Calculated properties

NbV2In (space group Ama2, No. 40), -0.75% biaxial strain in the (001) plane by PET-OMat-S (machine-learned potential) -> atomic volume 16.6 Å³/atom
Cs2Pb2Cl3Br3 (space group Pmm2) by r2SCAN -> atomic volume 39.3 Å³/atom
SnSbBr (space group P3m1) by optB88-vdW -> atomic volume 32.7 Å³/atom
Lu3GeN3O2 (space group Fmm2) by r2SCAN -> atomic volume 12.0 Å³/atom
Pt3NiSi4 (space group Pm), +1% biaxial strain in the (010) plane by PBE -> atomic volume 14.7 Å³/atom
rock-salt PbSe (space group Fm-3m) by PET-OMat-S (machine-learned potential) -> atomic volume 30.0 Å³/atom [observed: volume = 28.45 Å³/atom (120 K, diffraction)]
ordered Sn0.2Si0.3Ge0.5 (space group C2, No. 5), -1% uniaxial strain along [100] by PET-OMat-S (machine-learned potential) -> atomic volume 24.6 Å³/atom
Y2PTe2O (space group P-3m1, No. 164) by PBE -> atomic volume 21.6 Å³/atom
Ti3WSi8 (space group Amm2, No. 38), +2% uniaxial strain along [100] by PBE -> atomic volume 14.4 Å³/atom
GeSi2O6 (space group C222, No. 21), +1.2% biaxial strain in the (100) plane by rigid-ion Morse (force field) -> atomic volume 15.1 Å³/atom
YGa2N3 (space group Immm, No. 71) by PBE -> atomic volume 11.6 Å³/atom
Al2InGa3N6 (space group P31m) by PET-OMat-S (machine-learned potential) -> atomic volume 12.0 Å³/atom
PtSn4 (space group Ccce, No. 68), +3% uniaxial strain along [001] by PBE -> atomic volume 25.0 Å³/atom [observed: unstrained PtSn4 (Ccce): volume = 23.39 Å³/atom (diffraction)]
rock-salt HfN (space group Fm-3m) by PET-OMat-S (machine-learned potential) -> atomic volume 11.6 Å³/atom [observed: volume = 11.53 Å³/atom (diffraction)]
sinoite (disilicon dinitride oxide), +3% biaxial strain in the (100) plane by PBEsol -> atomic volume 12.5 Å³/atom [observed: unstrained Si2N2O (Cmc21): volume = 11.76 Å³/atom (diffraction)]
Y2GaAlN4 (space group Cmmm, No. 65) by PBEsol -> atomic volume 12.3 Å³/atom
tetragonal potassium hexabromostannate, -1% uniaxial strain along [100] by PBE -> atomic volume 35.3 Å³/atom
Ti3V2Si3 (space group P6_3/mcm, No. 193) by CHGNet 0.3.0 (machine-learned potential) -> atomic volume 14.5 Å³/atom
InGaNSb (space group Pm, No. 6) by PBEsol -> atomic volume 21.8 Å³/atom
InScO3 (space group P6_3/mmc, No. 194), -1% biaxial strain in the (0001) plane by PBEsol -> atomic volume 12.5 Å³/atom
Ge2Si (space group Fm-3m) by r2SCAN -> atomic volume 19.3 Å³/atom
hafnium diselenide (HfSe2) (space group Fm-3m, No. 225) by optB88-vdW -> atomic volume 23.7 Å³/atom
Pb3SeTe2 (space group P-3m1) by GFN1-xTB (tight binding) -> atomic volume 28.6 Å³/atom
Ta2WMo2C5 (space group P3m1) by PBEsol -> atomic volume 10.6 Å³/atom
Ga4Al2P3As3 (space group P3m1, No. 156) by PBEsol -> atomic volume 21.5 Å³/atom
InB2N3 (space group P63/mcm) by LDA -> atomic volume 11.9 Å³/atom
lithium indium telluride (LiInTe2) (space group P-4m2, No. 115) by rev-vdW-DF2 -> atomic volume 33.3 Å³/atom
GaAlPSb (space group P2221) by r2SCAN -> atomic volume 24.5 Å³/atom
L10 TiGa (space group P4/mmm) by LDA -> atomic volume 14.7 Å³/atom
VCo6Ge3Si3 (space group P6mm, No. 183) by PET-OMat-S (machine-learned potential) -> atomic volume 12.3 Å³/atom
HfMoN2 (space group P-6m2, No. 187) by PBEsol -> atomic volume 12.3 Å³/atom
MgZnAl4O8 (space group F-43m, No. 216) by rigid-ion Morse (force field) -> atomic volume 9.4 Å³/atom